rhombohedral CaGe2O6Zn (R-3) by mTASK (remark: doubtful) → m_h* (harmonic average over directions) 2.321 m_e
Ca2Pt2In (C2/c), +1.5% biaxial strain in the (100) plane, other dimensions held by r2SCAN meta-GGA → calculated band gap E_g 0.00 eV
tetragonal AgBa2Pt3Sn4 (P-4m2) by AM05 → calculated band gap E_g 0.00 eV
orthorhombic CoY (Cmcm) by mBEEF → volume per atom 20.0 A^3/atom
tetragonal FeNi4Pd4 (I4/mmm) by PET-OMat-S (machine-learned potential) → polycrystalline shear modulus in the Voigt-Reuss-Hill approximation 64.73 GPa, aggregate Young's modulus Y (VRH) 167.8 GPa, stiffness matrix element C11 223.0 GPa, stiffness matrix element C12 60.31 GPa, stiffness matrix element C13 120.1 GPa, stiffness matrix element C33 194.9 GPa
tetragonal Hf3MnPd12 (P4/mmm), +1.5% shear strain between [001] and [110] by DFT (PBEsol) → density of states N(E) averaged over approximately E_F ± 0.4 eV 0.373 states/eV per atom, electron spin polarization in an energy window around E_F 14.77 %, ΔE vs. the undeformed cell 1.238 meV atom⁻¹, shearing stress 1.738 GPa
cubic antiperovskite OSiSr3 (Pm-3m) by DFT (PBEsol) → volume per atom 24.8 A^3/atom; vs measured: OSiSr3 (Pnma): volume = 25.54 Å³/atom (diffraction)
NbFe4Co (F-43m) by rev-vdW-DF2 → magnetic moment 1.20 μ_B/atom
orthorhombic NV2Zr (Cmmm), at 15 GPa by PBEsol+DMFT → largest long-lived d-shell local moment in the paramagnetic state 0.213 μB, largest instantaneous d-shell magnetic moment 1.817 μB, quasiparticle mass enhancement factor m*/m_b 1.231
orthorhombic O6TeW (Cmmm), -0.8% biaxial strain in the (100) plane by DFT (PBEsol) → ΔE vs. the undeformed cell 2.996 meV atom⁻¹, average of the two in-plane principal stresses (tension taken as positive) -3.886 GPa
cubic InLi2Pt (F-43m) by WC → density of states N(E) averaged over approximately E_F ± 0.2 eV 0.353 states/eV per atom, Fermi velocity averaged over the Fermi surface 8.777 10⁵ m/s
monoclinic Co2Ni8Rh (C2/m) by DFT (PBEsol) → lattice constant a 12.65 Å, lattice parameter b 3.488 Å, lattice parameter c 5.533 Å, density 9.722 g/cm^3, nearest-neighbor distance averaged over all atoms 2.432 Å, ∠(a, c) of the conventional cell 105.1 deg